DD-PBE0 gives an Ag dopant on a Ge site (Ag_Ge) in alpha-cristobalite germanium oxide (space group P4_12_12, no. 92) (site fraction 1/8) a calculated HOMO-LUMO gap of 2.329 eV, a total magnetic moment per cell of 1 μ_B and a max. atomic spin moment m_s of 0.416 μ_B.
optB86b-vdW predicts that Ge4Si11C (space group Pm, no. 6) has a DOS within ~0.4 eV of E_F of 0.074 states/eV per atom.
DFT-r2SCAN gives a C dopant on a N site (C_N) (site 3 of 3) in Ga8N3P3Sb2 (space group P1, no. 1) (site fraction 1/6) a DOS within ~0.4 eV of E_F of 0.064 states/eV per atom.
PET-OMat-S (machine-learned potential) predicts that a neutral Bi vacancy (site 1 of 2) in CsRbCa2Bi2 (space group P4mm) (24-atom cell, from the pure elements) has a formation energy of 3.0 eV.
MACE-MPA-0 (machine-learned potential) predicts that Nb2CP (space group P6_3/mmc, no. 194) has a formation energy from the elements of -0.8 eV atom⁻¹.
MACE-MPA-0 (machine-learned potential) gives a neutral Ba vacancy defect (Vac_Ba) in BaYCu2Ge2 (space group P-3m1, no. 164) (24-site supercell, all Δμ = 0 relative to the elemental phases) a formation energy of 2.8 eV.
DFT-r2SCAN predicts that GaAlNP (space group Pmc2_1, no. 26) has a calculated E_g^dir of 0.683 eV.
r2SCAN+D3(BJ) predicts that ordered Zr0.5Ti0.5Se2 (space group P2/m, no. 10) has a mean atomic volume of 24 Å³ per atom. As measured, Zr0.5Ti0.5Se2 (P2/m) has a volume of 23.13 Å³/atom (diffraction).